Calculated properties

Calculations on orthorhombic CuSi (Immm) with hybrid DFT (HSE06) yield a volume of 14.1 Å³/atom.

Calculations on tetragonal CsKRb2Mg4P4 (I4mm) with DFT (r2SCAN) yield a volume of 27.1 Å³/atom.

With DFT-PBEsol, we obtain for cubic HfGe (Fm-3m) a volume of 19.3 Å³/atom.

With hybrid DFT (HSE06), we obtain for tetragonal Rb2CsTeH (P4/mmm) a volume of 37.9 Å³/atom.

With TPSS, we obtain for orthorhombic Al2NP (Pmn2_1) (-1.5% (001) biaxial strain) a volume of 14.4 Å³/atom.

Calculations on In4RhCu (I422) with DFT-PBEsol yield a volume of 19.1 Å³/atom.

Calculations on Ca2AuSb (I4/mmm) with SOGGA yield a volume of 25.1 Å³/atom.

Calculations on trigonal CsAu3S2 (P-3m1) with DFT-PBEsol yield a volume of 28.5 Å³/atom. When it is measured, the volume is 28.11 Å³/atom (diffraction).

With HISS, we obtain for Cd3Sn3BiAs2Sb3 (Cm) a volume of 32.6 Å³/atom.

Calculations on TaMo7 (P4/mmm) with DFT (r2SCAN) yield a volume of 15.9 Å³/atom.

Calculations on 3R-niobium disulfide with rVV10 yield a volume of 20.0 Å³/atom.

With HSE12, we obtain for cubic AuInPd (F-43m) a volume of 20.9 Å³/atom.